When Pb2GeSe3 [P3m1] (P3m1 configuration, 33% heteroatomic pairs) is calculated with DFT (PBEsol), the crystallographic density Dx is 7.711 g/cm³, the lattice parameter a is 4.171 Å and the unit-cell parameter c is 20.69 Å.

When ordered PtPdGe0.5Si1.5 [Pm] (P = 10 GPa) is calculated with optB88-vdW, the theoretical band gap is 0.0 eV.

When La5Pb3 intermetallic [P63/mcm] is calculated with AM05, the density of states N(E) averaged over approximately EF ± 0.4 eV is 1.041 states/eV per atom.

We ran DFT (PBE) on MgBiSbSe4 [C2/m] (+2% [100] uniaxial strain) (remark: doubtful: the differences between the cells may be largely numerical noise or rounding) and found that its hole effective mass (harmonic mean over directions) is 0.963 m_0.

We ran DFT (PBEsol) on a 2D slab of P and found that its IP is 6.2 eV.

We ran optB88-vdW on SbI3Cl8 [P-1] (+1% [100] uniaxial strain) (remark: doubtful) and found that its hole effective mass (harmonic mean over directions) is 3.174 m_0.

We ran DFT (PBE) on Ta4WNbC6 [P3m1] and found that its density of states N(E) averaged over approximately EF ± 0.4 eV is 0.355 states/eV per atom.

When HfTaNb2N4 [P2/m] is calculated with DFT (PBEsol), the density of states N(E) averaged over approximately EF ± 0.2 eV is 0.383 states/eV per atom.

We ran optB88-vdW on HfZr2Ti3N6 (hafnium zirconium titanium nitride) [Cm] (remark: doubtful: it includes the strain energy of another functional's geometry) and found that its enthalpy of formation is -2.1 eV atom⁻¹.

When YTiSi (yttrium titanium silicide) [P4/nmm] is calculated with PBEsol+U, the density of states N(E) averaged over approximately EF ± 0.2 eV is 1.089 states/eV per atom and the largest local magnetic moment (spin contribution) is 0.000 μB.

When a 2D slab of ScSb3Se2Te4 is calculated with DFT (PBE) (remark: doubtful), the IP is 4.8 eV.

We ran rev-vdW-DF2 on GeSe [Cmcm] and found that its theoretical minimum direct band gap is 0.789 eV. In the lab, GeSe (Pnma) shows a smallest direct gap of 1.15 eV (single crystal, room-temperature absorption).